Computed values

Cd2SeTe (P3m1), (11-20) surface, 4.5 Å film
functional: WC
VBM depth below vacuum: 5.56 eV

HfTi5N6 (No. 12), neutral vacancy on the titanium sublattice (V_Ti) (site 2 of 3), 24-site supercell
functional: GGA-PBEsol
mean outward NN displacement Δr around the defect: 0.069 angstrom
maximum change in position of a host atom: 0.084 angstrom

AgCuIn6 (No. 12), (110) slab, film thickness 11.7 Å
functional: GGA-PBEsol
mean NN distance: 2.712 angstrom
film thickness t from the outermost nuclear positions: 10.04 angstrom
closest atom–atom distance: 2.609 angstrom

Ta3NbC4 (No. 139), neutral vacancy on the carbon sublattice (V_C) (next to 1 Nb and 5 Ta), 32-site supercell
functional: r²SCAN
electronic density of states near the Fermi level (within about 0.4 eV): 0.308 states/eV per atom

GeSiN2O (Cc)
functional: GGA-PBE
unit-cell edge length a: 9.209 angstrom
b-axis lattice constant: 5.686 angstrom
c: 5.032 angstrom
mass per unit volume: 3.649 g cm⁻³
mean NN distance: 1.708 angstrom
conventional unit cell angle β: 90.72 degrees

SnSi2Ge3 (No. 119), (100) slab, H-terminated 8.2 Å slab
functional: HSE06@PBE
computed electronic band gap: 1.49 eV

hexagonal diamond silicon, (10-10) slab, H-terminated 16.6 Å slab
functional: HSEsol
computed electronic band gap: 1.21 eV
experimental value: bulk Si (4-layer polytype, P63/mmc): band gap = 1.2 eV (optical transmission)

ZnNi3O4 (R-3m), neutral Zn vacancy, 32-atom cell
functional: HSE
computed largest gap near EF: 3.316 eV
computed E_LUMO − E_HOMO: 0.000 eV
net spin magnetisation per cell: 2 μ_B
maximum local spin moment: 1.680 μ_B

CrB-type CaSi (Cmcm), (001) surface, 13.5 Å film
functional: GGA-PBEsol
electronic density of states near the Fermi level (within about 0.2 eV): 0.257 states/eV per atom

Li4C2S5O (P1)
functional: GGA-PBEsol
volume per atom: 18.0 Å3/atom

Zr4CoAu (No. 97)
functional: GGA-PBE
computed electronic band gap: 0.00 eV

Ti2CrCN2 (No. 164)
functional: GGA-PBEsol
electronic density of states near the Fermi level (within about 0.4 eV): 0.377 states/eV per atom
spin polarisation near the Fermi level: 8.80 %
maximum local spin moment: 2.251 μ_B

RuSi2 (No. 225)
functional: RPBE
remark: doubtful
electronic density of states near the Fermi level (within about 0.4 eV): 0.634 states/eV per atom

CaPtO3 (Cmcm), neutral Pt vacancy, 30-atom cell, from the pure elements
functional: MACE-MPA-0 (machine-learned potential)
E_f: 3.18 eV

GeSi7 (No. 35), (010) slab, H-terminated 4.7 Å slab
functional: HSE06@PBE
computed electronic band gap: 1.69 eV

alpha-GeSe (Pnma), sheet, 1 layer
functional: rev-vdW-DF2
VBM depth below vacuum: 4.69 eV
experimental value: GeSe (orthorhombic (GeS-type, Pnma)): ionisation energy = 5.47 eV (photoemission)